First-principles data

| crystal | space group | system | functional | volume per atom [Å3/atom] | lab value |
|---|---|---|---|---|---|
| rock-salt InN | Fm-3m | at 1 GPa | HSE | 12.4 | InN (P63mc) at ambient pressure: volume = 15.39 Å³/atom (diffraction) |
| AlMg₆Sn | P4/mmm | +1% biaxial strain in the (100) plane | vdW-DF2 | 23.0 | - |
| Al₆Mn | Cmcm | - | MACE-MPA-0 (machine-learned potential) | 15.0 | - |
| AlPbY₄Zn₄ | P4/m | - | PET-MAD-S 1.6 (machine-learned potential) | 22.2 | - |
| Ag3TiF7 | Cm | - | SevenNet-0 (machine-learned potential) | 15.6 | - |
| Sr6CTeCl6 | P4/mmm | - | WC | 30.5 | - |
| LuScH4F2 | I4/mmm | - | GGA-PBEsol | 16.3 | - |
| AgF₆Sb | Fm-3m | - | r²SCAN | 19.9 | AgF6Sb (Ia-3): volume = 14.93 Å³/atom (diffraction) |
| As₂CeCoNi | P4/nmm | -2.4% uniaxial strain along [110] | SevenNet-0 (machine-learned potential) | 16.3 | - |
| Fe₅Ni₆Pd | Cmmm | -4.5% uniaxial strain along [100] | GGA-PBEsol | 11.0 | - |
| B₂GaNSb₂ | P3m1 | - | HSE | 16.0 | - |
| TiIr | P4/mmm | -1.6% uniaxial strain along [110] | SevenNet-0 (machine-learned potential) | 15.1 | unstrained TiIr (P4/mmm): volume = 14.74 Å³/atom (diffraction) |
| Al₃Ga₄NP₆ | R3m | - | MACE-MPA-0 (machine-learned potential) | 19.3 | - |
| AgCu₄Pt₃ | Pmm2 | -1% uniaxial strain along [010] | GGA-PBEsol | 13.5 | - |
| Al₂O₄Sr | P2₁ | -0.5% biaxial strain in the (010) plane | r²SCAN | 13.6 | unstrained Al2O4Sr (P21): volume = 13.71 Å³/atom (diffraction) |
| C₂H₆N₁₀O₂ | P-1 | -2% biaxial strain in the (001) plane | rVV10 | 8.5 | unstrained C2H6N10O2 (P-1): volume = 8.77 Å³/atom (298 K, diffraction) |